DFT results

Hg3SSeTe (space group Cm), on the lattice of Cd3SSeTe / r2SCAN meta-GGA / lowest optical phonon at the zone centre (negative if imaginary) 14.80 cm⁻¹
Si5C (space group P-6m2) / GFN1-xTB (tight binding) / lowest optical phonon at the zone centre (negative if imaginary) 58.34 cm⁻¹
Co2RuV (space group P4/mmm, tetragonal) / HSE06 hybrid DFT / formation energy 0.21 eV per atom
Sc2RbCl7 (space group Cmmm, orthorhombic), (001) biaxial strain, ε = +1.5% / DFT (PBEsol) / energy relative to the unstrained cell 3.466 meV/atom / mean in-plane stress, positive in tension 1.393 GPa
Mg2BN2Br (space group C2/c, monoclinic) / HSE06 hybrid DFT / calculated band gap 4.62 eV
MgCd2SeTe2 (space group Cm) / r2SCAN meta-GGA / formation energy -0.80 eV per atom
NiCoBaP2 (space group I-4m2, tetragonal) / r2SCAN meta-GGA / magnetic moment 0.31 μB per atom
Hg4SSeTe2 (space group P3m1) / DFT-LDA / lowest optical phonon at the zone centre (negative if imaginary) 16.42 cm⁻¹
MnVTa (space group Imma, orthorhombic) / HSE06 hybrid DFT / elastic Debye temperature 429.0 K
ZnMnV (space group I4mm, tetragonal) / HSE06 hybrid DFT / volume 12.5 Å³ per atom
Cs6H4IBr (space group C2/m, monoclinic) / AM05 (remark: doubtful) / hole mass (harmonic mean over directions) 1.377 m_e
ordered CdSiP0.5Sb0.5As (space group C2, monoclinic), uniaxial strain ε = +1% along [010] / HSE06 hybrid DFT / lattice constant a 12.37 Å / lattice constant b 6.021 Å / lattice constant c 5.979 Å / density 4.894 g/cm³ / mean distance to the nearest neighbour 2.406 Å / shortest distance from Cd to its first shell of neighbours 2.568 Å
B2 cobalt monosilicide, [001]–[110] shear strain: +6.75% / HSE06 hybrid DFT / lowest optical phonon at the zone centre (negative if imaginary) 202.5 cm⁻¹
Cu2Sb-type manganese aluminum germanide (space group P4/nmm, tetragonal) / SevenNet-0 (machine-learned potential) / volume 15.1 Å³ per atom; vs experiment: volume = 15.15 Å³/atom (diffraction)
V2InN (space group P63/mmc), on the lattice of Ti2InN / r2SCAN meta-GGA (remark: doubtful) / resistivity from phonons at 300 K (in the basal plane) 118.0 μΩ cm / resistivity from phonons at 300 K (along c) 203.6 μΩ cm / electron-phonon coupling constant λ 1.580 / electrons' mean free path at 300 K 0.956 nm
ZnZr5 (space group P4/mmm, tetragonal) / DFT-LDA / volume 20.3 Å³ per atom
Na3InP2 (space group Ibam) / r²SCAN+D4+SOC / formation energy -0.48 eV per atom
ordered Sn0.25Ge0.75Se0.75Te0.25 (space group Pm, monoclinic), -2.4% (001) biaxial strain, out-of-plane dimension fixed / LC-ωPBE / calculated band gap 4.02 eV
ordered In0.75Ga0.25Sb0.5As0.5 (space group P3m1, trigonal) / mBEEF / volume 30.4 Å³ per atom
Al6InN7 (space group R3m, rhombohedral) / r2SCAN meta-GGA / static dielectric constant 8.7
SrMg5P4 (space group P-3m1) / r²SCAN+rVV10 / electron effective mass 0.46 electron masses
Rh2CuAl3 (space group P4/mmm) / PET-OMAD-S (machine-learned potential) / volume 13.0 Å³ per atom
In2BaO4 (space group I41/amd, tetragonal) / EV93 / electron effective mass 0.35 electron masses
ordered In0.25Ga0.5Al0.25Sb (space group P-42m, tetragonal) / GW (G₀W₀@r²SCAN) / calculated smallest direct gap 0.847 eV